Relaxed structures from a DFT study of Ru on Pb's site in PbSe (Fm-3m)

They can include metastable forms and reference structures, such as a clean host or a free molecule. Learned potentials proposed many of the starting structures, and made any amorphous part.

A periodic cell (Pb26RuSe27, charge -4), relaxed in DD-RSH-CAM:
54
Lattice="9.2109 0 -9.2109 0 9.2109 -9.2109 9.2109 9.2109 0" pbc="T T T"
Pb 12.224 9.181 -15.365
Se 12.272 12.269 -15.419
Pb 9.231 6.216 -15.311
Pb 9.214 12.278 -15.33
Se 15.356 15.344 -15.334
Se 9.195 9.255 -15.22
Se 12.476 15.188 -12.463
Pb 6.244 6.128 -12.271
Se 9.279 6.084 -12.28
Se 6.208 9.219 -12.289
Pb 9.188 9.239 -12.277
Se 12.343 9.153 -12.341
Pb 12.288 12.207 -12.286
Se 15.425 12.28 -12.274
Pb 15.351 9.189 -12.218
Se 9.278 12.244 -12.236
Pb 6.195 12.273 -12.242
Pb 9.298 3.051 -12.144
Pb 9.399 15.561 -12.067
Pb 12.104 18.231 -12.115
Ru 10.137 17.593 -10.183
Pb 12.049 15.555 -9.43
Pb 12.146 3.027 -9.289
Se 12.286 6.071 -9.265
Se 12.239 12.238 -9.279
Se 6.155 6.137 -9.185
Pb 9.153 6.1 -9.165
Pb 15.311 6.212 -9.227
Pb 6.085 9.22 -9.234
Pb 12.269 9.231 -9.195
Se 15.206 9.239 -9.189
Se 6.084 12.314 -9.193
Pb 9.196 12.342 -9.182
Pb 15.334 12.272 -9.197
Se 9.122 3.146 -9.123
Se 2.987 9.253 -9.105
Se 9.063 9.343 -9.079
Se 9.117 15.533 -9.115
Se 3.077 6.118 -6.174
Pb 12.26 6.122 -6.248
Se 9.21 6.153 -6.159
Se 12.294 9.204 -6.209
Pb 12.254 12.264 -6.187
Pb 6.154 0.015 -6.148
Se 6.115 3.103 -6.112
Pb 6.148 6.176 -6.149
Se 6.11 9.227 -6.106
Pb 9.237 9.232 -6.107
Pb 6.143 12.277 -6.137
Se 9.189 12.332 -6.084
Se 3.152 3.025 -3.151
Pb 3.125 6.1 -3.128
Se 6.183 6.135 -3.047
Se 9.102 9.27 -3.03

A periodic cell (Pb26RuSe27, charge -4, net moment 2 μB), relaxed in DD-RSH-CAM:
54
Lattice="9.2109 0 -9.2109 0 9.2109 -9.2109 9.2109 9.2109 0" pbc="T T T"
Se 12.268 12.265 -15.392
Pb 9.208 6.196 -15.312
Se 9.21 9.24 -15.282
Pb 12.24 9.195 -15.348
Pb 9.208 12.272 -15.348
Pb 15.352 12.277 -15.342
Se 15.345 15.351 -15.332
Se 12.432 15.234 -12.419
Pb 6.222 6.126 -12.273
Se 9.271 6.146 -12.26
Se 6.165 9.208 -12.291
Pb 9.195 9.243 -12.304
Se 12.315 9.164 -12.317
Pb 12.301 12.208 -12.298
Se 15.391 12.281 -12.266
Pb 9.265 3.098 -12.179
Pb 15.345 9.193 -12.242
Pb 6.183 12.275 -12.242
Se 9.249 12.309 -12.245
Pb 12.169 18.278 -12.175
Pb 9.356 15.498 -12.127
Ru 10.057 17.65 -10.045
Pb 12.111 15.483 -9.373
Pb 12.183 3.088 -9.256
Se 12.254 6.134 -9.256
Se 12.242 12.293 -9.255
Pb 6.141 3.053 -9.193
Se 9.152 3.111 -9.153
Se 6.114 6.137 -9.191
Pb 9.162 6.087 -9.181
Pb 15.297 6.188 -9.218
Pb 6.147 9.211 -9.232
Pb 12.302 9.239 -9.195
Se 15.274 9.225 -9.212
Se 6.086 12.303 -9.195
Pb 9.186 12.294 -9.185
Se 3.049 9.289 -9.123
Se 9.133 9.284 -9.139
Se 9.087 15.431 -9.094
Pb 6.168 0.008 -6.164
Se 3.064 6.123 -6.196
Pb 12.257 6.12 -6.234
Pb 9.231 9.221 -6.154
Se 12.294 9.186 -6.17
Pb 12.257 12.269 -6.175
Se 6.121 3.084 -6.117
Se 9.203 6.145 -6.117
Pb 6.141 6.161 -6.15
Se 6.119 9.213 -6.118
Se 9.194 12.315 -6.087
Se 3.113 3.019 -3.114
Pb 3.106 6.107 -3.116
Se 6.207 6.138 -3.052
Se 9.119 9.296 -3.054

A periodic cell (Pb26RuSe27, charge -3, net moment 1 μB), relaxed in DD-RSH-CAM:
54
Lattice="9.2109 0 -9.2109 0 9.2109 -9.2109 9.2109 9.2109 0" pbc="T T T"
Se 12.266 12.276 -15.383
Pb 9.211 6.199 -15.326
Se 9.211 9.235 -15.292
Pb 12.241 9.202 -15.339
Se 15.34 15.356 -15.336
Se 12.402 15.238 -12.399
Pb 6.197 6.133 -12.277
Se 9.252 6.14 -12.275
Se 6.161 9.205 -12.29
Pb 9.189 9.241 -12.32
Se 12.306 9.163 -12.304
Pb 12.293 12.222 -12.293
Se 9.243 12.305 -12.258
Se 15.38 12.286 -12.272
Pb 9.249 3.102 -12.193
Pb 15.336 9.202 -12.24
Pb 6.17 12.274 -12.249
Pb 12.162 18.284 -12.17
Pb 9.327 15.494 -12.144
Ru 10.041 17.614 -10.021
Pb 12.135 15.484 -9.338
Pb 6.159 3.048 -9.196
Se 9.174 3.119 -9.175
Pb 12.194 3.091 -9.246
Se 6.137 6.142 -9.198
Pb 9.176 6.086 -9.184
Se 12.277 6.129 -9.247
Pb 15.318 6.197 -9.212
Pb 6.155 9.214 -9.232
Pb 12.32 9.241 -9.188
Se 15.287 9.229 -9.214
Se 6.095 12.312 -9.203
Pb 9.2 12.273 -9.196
Se 12.254 12.292 -9.25
Se 3.052 9.286 -9.121
Se 9.137 9.274 -9.14
Se 9.104 15.385 -9.111
Pb 6.167 0.017 -6.164
Pb 9.205 3.052 -6.156
Se 3.058 6.127 -6.181
Pb 12.268 6.129 -6.203
Pb 9.235 9.223 -6.157
Se 12.291 9.191 -6.161
Pb 12.258 12.268 -6.166
Se 6.12 3.094 -6.125
Se 9.2 6.144 -6.133
Pb 6.143 6.168 -6.149
Se 6.119 9.217 -6.118
Pb 6.141 12.272 -6.136
Se 9.196 12.317 -6.096
Se 3.094 3.023 -3.098
Pb 3.097 6.112 -3.104
Se 6.185 6.137 -3.053
Se 9.121 9.285 -3.048

A periodic cell (Pb26RuSe27, charge -2), relaxed in DD-RSH-CAM:
54
Lattice="9.2109 0 -9.2109 0 9.2109 -9.2109 9.2109 9.2109 0" pbc="T T T"
Pb 12.107 12.095 -18.171
Se 9.326 9.146 -15.781
Pb 9.465 12.093 -15.526
Pb 6.309 9.231 -15.378
Se 15.339 15.347 -15.369
Pb 12.36 15.383 -15.274
Se 12.408 12.325 -15.225
Se 9.186 6.139 -12.4
Se 6.07 9.182 -12.346
Pb 9.247 9.232 -12.272
Se 12.244 9.179 -12.279
Se 15.315 12.247 -12.314
Se 9.176 12.286 -12.275
Se 12.259 15.349 -12.291
Pb 6.228 6.118 -12.197
Pb 12.313 6.111 -12.161
Pb 6.206 12.275 -12.219
Pb 12.315 12.274 -12.187
Pb 9.276 15.323 -12.23
Pb 3.049 9.232 -12.118
Se 8.921 3.278 -9.497
Se 9.047 9.208 -9.376
Pb 9.161 12.359 -9.262
Se 9.124 15.305 -9.298
Se 6.021 6.141 -9.233
Se 12.189 6.126 -9.211
Pb 9.241 6.218 -9.178
Pb 6.153 9.231 -9.179
Se 15.194 9.172 -9.215
Pb 15.242 12.219 -9.151
Se 6.146 12.287 -9.243
Se 12.217 12.295 -9.191
Se 2.644 9.15 -9.093
Pb 12.312 9.168 -9.136
Pb 6.194 15.323 -9.147
Pb 12.195 15.333 -9.114
Ru 9.815 1.296 -8.606
Se 6.15 3.042 -6.161
Se 9.208 6.12 -6.229
Se 6.139 9.177 -6.172
Se 9.228 12.29 -6.203
Pb 9.312 15.331 -6.224
Pb 3.158 3.044 -6.055
Se 3.076 6.117 -6.132
Pb 6.263 6.108 -6.111
Pb 3.159 9.191 -6.054
Pb 9.288 9.168 -6.111
Se 12.298 9.195 -6.121
Pb 6.237 12.272 -6.109
Se 9.204 9.17 -3.227
Pb 9.275 12.221 -3.179
Se 3.047 3.044 -3.058
Se 6.102 6.146 -3.104
Pb 6.27 9.204 -2.948

A periodic cell (Pb26RuSe27, charge -2, net moment 2 μB), relaxed in DD-RSH-CAM with forces of up to 0.20 eV/Å left:
54
Lattice="9.2109 0 -9.2109 0 9.2109 -9.2109 9.2109 9.2109 0" pbc="T T T"
Pb 12.127 12.11 -18.257
Ru 9.824 10.378 -17.806
Se 9.244 9.139 -15.526
Pb 9.38 12.11 -15.506
Pb 6.263 9.204 -15.353
Se 15.316 15.335 -15.377
Se 12.351 12.292 -15.28
Pb 12.349 15.342 -15.285
Se 9.178 6.135 -12.386
Se 6.084 9.185 -12.332
Pb 9.237 9.226 -12.282
Se 12.256 9.182 -12.322
Se 9.18 12.294 -12.309
Se 15.314 12.267 -12.315
Se 12.253 15.336 -12.314
Pb 6.217 6.122 -12.207
Pb 12.322 6.12 -12.182
Pb 3.072 9.205 -12.162
Pb 6.213 12.275 -12.211
Pb 12.313 12.258 -12.204
Pb 9.272 15.348 -12.208
Se 8.971 3.264 -9.449
Se 9.107 9.23 -9.316
Se 9.135 15.351 -9.287
Se 6.036 6.138 -9.241
Se 12.202 6.144 -9.227
Pb 9.251 6.261 -9.171
Se 2.899 9.143 -9.176
Pb 6.141 9.225 -9.188
Se 15.252 9.18 -9.224
Pb 15.286 12.239 -9.152
Se 6.112 12.295 -9.239
Se 12.206 12.294 -9.217
Pb 9.18 12.366 -9.243
Pb 6.215 15.347 -9.152
Pb 3.023 6.114 -9.129
Pb 12.322 9.19 -9.144
Se 6.125 3.043 -6.161
Pb 0.085 6.112 -6.187
Se 3.05 6.11 -6.158
Se 9.192 6.139 -6.217
Se 6.097 9.18 -6.161
Se 12.267 9.182 -6.153
Se 9.201 12.291 -6.215
Pb 3.137 3.033 -6.076
Pb 6.242 6.117 -6.102
Pb 3.136 9.196 -6.077
Pb 9.281 9.19 -6.101
Pb 6.221 12.256 -6.111
Se 9.195 9.179 -3.169
Se 3.047 3.045 -3.083
Se 6.101 6.136 -3.106
Pb 9.273 12.243 -3.137
Pb 6.258 9.211 -2.96

A periodic cell (Pb26RuSe27, charge -1, net moment 1 μB), relaxed in DD-RSH-CAM with forces of up to 0.14 eV/Å left:
54
Lattice="9.2109 0 -9.2109 0 9.2109 -9.2109 9.2109 9.2109 0" pbc="T T T"
Pb 12.298 12.264 -18.378
Se 9.232 9.216 -15.825
Pb 6.206 9.216 -15.403
Pb 9.242 12.265 -15.376
Se 12.253 12.275 -15.37
Se 15.34 15.36 -15.402
Pb 12.297 9.214 -15.309
Pb 12.32 15.351 -15.305
Pb 6.168 6.144 -12.251
Se 9.168 6.166 -12.306
Se 6.122 9.217 -12.337
Pb 9.193 9.214 -12.287
Se 12.236 9.215 -12.284
Pb 15.34 9.225 -12.264
Pb 6.167 12.3 -12.254
Se 9.171 12.259 -12.303
Se 15.31 12.277 -12.334
Se 12.24 15.365 -12.294
Pb 9.227 3.058 -12.181
Pb 12.3 6.151 -12.224
Pb 3.068 9.223 -12.206
Pb 12.297 12.288 -12.233
Pb 9.241 15.383 -12.17
Se 6.132 6.14 -9.256
Se 15.348 9.209 -9.27
Se 6.129 12.277 -9.262
Se 9.209 2.574 -9.243
Pb 6.213 3.037 -9.19
Pb 3.082 6.183 -9.157
Pb 9.257 6.23 -9.168
Se 12.236 6.152 -9.217
Ru 0.064 9.219 -9.224
Se 2.983 9.221 -9.204
Pb 6.042 9.215 -9.226
Se 9.182 9.211 -9.243
Pb 12.374 9.218 -9.158
Pb 9.24 12.196 -9.173
Se 12.223 12.284 -9.224
Pb 6.221 15.4 -9.182
Se 9.187 15.864 -9.237
Se 6.124 3.06 -6.196
Se 3.053 6.148 -6.152
Pb 0.046 6.176 -6.164
Se 9.195 6.171 -6.192
Se 6.124 9.211 -6.185
Se 9.196 12.258 -6.196
Pb 3.105 3.078 -6.095
Pb 6.183 6.148 -6.118
Se 12.249 9.209 -6.145
Pb 6.178 12.287 -6.124
Pb 9.238 9.217 -6.034
Se 3.021 3.073 -3.079
Se 6.103 6.158 -3.116
Se 9.165 9.214 -2.752

A periodic cell (Pb26RuSe27, charge -1, net moment 3 μB), relaxed in DD-RSH-CAM:
54
Lattice="9.2109 0 -9.2109 0 9.2109 -9.2109 9.2109 9.2109 0" pbc="T T T"
Pb 12.286 12.267 -18.376
Se 9.186 9.206 -15.523
Pb 6.241 9.222 -15.374
Pb 9.258 12.263 -15.359
Se 12.234 12.282 -15.388
Se 15.304 15.348 -15.393
Pb 12.305 9.218 -15.329
Pb 12.321 15.371 -15.315
Se 9.162 6.139 -12.326
Se 6.092 9.211 -12.327
Pb 9.217 9.22 -12.285
Se 12.244 9.209 -12.318
Se 9.163 12.278 -12.326
Se 15.303 12.284 -12.327
Se 12.238 15.35 -12.318
Pb 9.254 3.06 -12.19
Pb 6.188 6.16 -12.24
Pb 12.321 6.164 -12.226
Pb 3.066 9.225 -12.189
Pb 15.405 9.228 -12.236
Pb 6.193 12.288 -12.237
Pb 12.317 12.282 -12.226
Pb 9.257 15.384 -12.195
Se 6.09 6.144 -9.259
Se 6.089 12.279 -9.258
Se 9.17 15.587 -9.251
Se 9.173 2.834 -9.248
Pb 6.24 3.052 -9.175
Pb 9.246 6.121 -9.176
Se 12.221 6.139 -9.244
Pb 3.077 6.182 -9.162
Ru 0.098 9.223 -9.191
Se 2.925 9.208 -9.224
Pb 6.121 9.22 -9.21
Se 9.174 9.211 -9.244
Pb 12.354 9.225 -9.161
Se 15.402 9.213 -9.249
Pb 9.255 12.347 -9.166
Se 12.223 12.281 -9.242
Pb 6.233 15.392 -9.173
Se 6.094 3.064 -6.185
Se 3.025 6.13 -6.177
Se 9.169 6.136 -6.191
Se 6.087 9.206 -6.174
Se 12.243 9.208 -6.16
Se 9.171 12.281 -6.187
Pb 3.11 3.068 -6.103
Pb 0.048 6.184 -6.144
Pb 6.197 6.162 -6.109
Pb 9.268 9.224 -6.071
Pb 6.195 12.28 -6.111
Se 3.025 3.068 -3.108
Se 6.096 6.141 -3.115
Se 9.164 9.213 -2.985
